Experiment gives Au2Er (I4/mmm) a = 3.665, c = 8.932 Å (CaC2 type). DFT-PBE predicts that Au2Er (I4/mmm) has an a-axis length of 3.716 Å and a c-axis length of 9.012 Å.

In the lab, OsSb2 (Pnnm) shows a volume of 20.95 Å³/atom (diffraction). HSE06+D3 predicts that marcasite-type OsSb2 has a V/N of 20.4 Å3/atom.

B3LYP predicts that tetragonal CsAuCl3 perovskite (I4/mmm) has a calculated minimum direct band gap of 2.25 eV.

r2SCAN0 gives TaAlCa2O6 (P2_1/c) an E_form of -3.40 eV/atom.

PBE0 gives EuIrGe3 (I4mm) an E_form of -0.62 eV/atom.

In the lab, Sn2Mn (I4/mcm) shows a volume of 19.94 Å³/atom (157 K, diffraction). optB88-vdW predicts that Sn2Mn (I4/mcm) has a V/N of 20.2 Å3/atom.

Measurements on AuLa (Pnma) find a = 7.605 Å (single crystal, 295 K, single-crystal X-ray diffraction, on the paper's own axes). vdW-DF-cx predicts that AuLa (Pnma) has an a-axis length of 7.469 Å, a b lattice parameter of 4.821 Å and a c-axis length of 5.899 Å.

Experimentally, FeOCl (Pmmn) has a = 3.79 Å (on the paper's own axes). PBE+D3 predicts that FeOCl (Pmmn) (remark: D3 may have made this false) has an a-axis length of 3.361 Å, a b lattice parameter of 3.667 Å and a c-axis length of 7.948 Å.

r2SCANh predicts that chalcopyrite CdSiAs2 has a low-frequency dielectric constant of 12.9.

When Tl4Ta2S11 (P-1) is measured, the volume is 25.74 Å³/atom (diffraction). revPBE+D3 predicts that Tl4Ta2S11 (P-1) (remark: D3 may have made this false; it relaxed far from the starting structure) has a V/N of 27.8 Å3/atom.

RPA gives Heusler Ru2TiSn (Fm-3m) (on the r2SCAN structure) (remark: from hcp Ti and white Sn) an E_form of -0.68 eV/atom.

B3LYP predicts that Sn3Ce (Pm-3m) has a magnetic moment per atom of 0.27 μB/atom.